Calculated properties

r2SCAN gives Zr2GeO6 in I41/a a theoretical least direct gap of 4.58 eV.

G0W0@r2SCAN (with r2SCAN's spin-orbit coupling added) predicts that zinc-blende GaP in F-43m has a theoretical least direct gap by G0W0 with spin-orbit coupling of 2.94 eV and a theoretical excess of the least direct gap over the band gap by G0W0 with spin-orbit coupling of 0.56 eV.

PBEsol ΔSCF, scaled to measurement gives Gd3SiO5N in Cmc21 an estimated energy of Ce³⁺'s lowest 4f-5d absorption of 2.72 eV.

r2SCAN predicts that ScCoC in P42/mmc has a bulk modulus of 152 GPa.

HSE06 predicts that SrLaPrCo2ThO8 in P4bm has a formation energy of -2.9 eV per atom.

r2SCAN+U gives MgMnMo2O8 in C2/m a bulk modulus of 61 GPa.

r2SCAN gives Na2CaMg(PO4)2 in P21/c a magnetic moment of 0.0 μB per atom.

r2SCAN gives the (102) surface of Li3Ta8Os3Ir5Sn5Ge3 in Pmm2 (remark: perhaps lowered by a distortion) a surface energy of 2.2 J/m².

r2SCAN gives Ni6ZnGa5 in P-3m1 a bulk modulus of 175 GPa.

r2SCAN+rVV10 predicts that the (10-12) surface plane of BeCO3 in P3121 has a surface energy of 0.9 J/m².

HSEsol predicts that Sr7Sc16TeSe32 in P-1 has a magnetic moment of 0.0 μB per atom.

HSE06 gives RhCuAs in Pnma a theoretical band gap of 0.0 eV.

a search for hops corrected in HSE06 (with a learned potential, which alone relaxed some or all structures) predicts that AlAsO4 in P-1 (ion: Cu, by: interstitial, directions: 1) has a migration barrier for interstitial Cu along the easiest path, by HSE06 of 1.69 eV.

r2SCAN predicts that a neutral In monovacancy in Sc3IrIn5 in P-62m has a change of the net moment by a vacancy of 0.00 μB.

r2SCAN+rVV10 predicts that SnSe in R3m has a density of 6.07 g/cm³, an energy above competing phases of 40 meV/atom and a cohesive energy of 3.52 eV/atom. Measurements on SnSe (Pnma) find a cohesive energy of 619 kJ/mol (heats of formation). Measurements on SnSe (orthorhombic distorted rock salt, Pnma) find a density of 6.18 g/cm³ (300 K).

r2SCAN+rVV10 gives TiO2(B) in C2/m a density of 3.74 g/cm³ and a cohesive energy of 6.90 eV/atom. Experimentally, it has a density of 3.73 g/cm³ (TiO2(B), monoclinic). Experimentally, TiO2 (phase not stated) has a cohesive energy of 456 kcal/mol (total bonding energy per mole of formula units).

r2SCAN+rVV10 gives the (201) surface of Ag3SbTe4 in C2/m a work function of 5.0 eV.

r2SCAN predicts that AcB2C in R-3m has a bulk modulus of 128 GPa.

r2SCAN+rVV10 predicts that SnNbS2 in R-3m has a density of 5.46 g/cm³, an energy above competing phases of 75 meV/atom, a cohesive energy of 5.04 eV/atom and a states at Fermi level of 0.47 per eV per atom. In experiments on SnNbS2 (P63/mmc), the density is 5.51 g/cm³ (X-ray density, X-ray powder diffraction).

HSE06 gives Mg2HfSn3I14 in P1 a volume of 45 Å³ per atom.

r2SCAN predicts that the (401) surface plane of Ta2NbW5Os in C2/m has a surface energy of 3.2 J/m².

PBEsol with ACBN0's U's gives rock-salt AgCl in Fm-3m a mean U of the most electronegative anion's p shell by ACBN0 of 2.7 eV.

HSE06 predicts that K15In7Ir8O30 in Cm has a theoretical band gap of 2.8 eV.

r2SCAN gives Pd4Cd3Al in P4/mmm a theoretical band gap of 0.0 eV.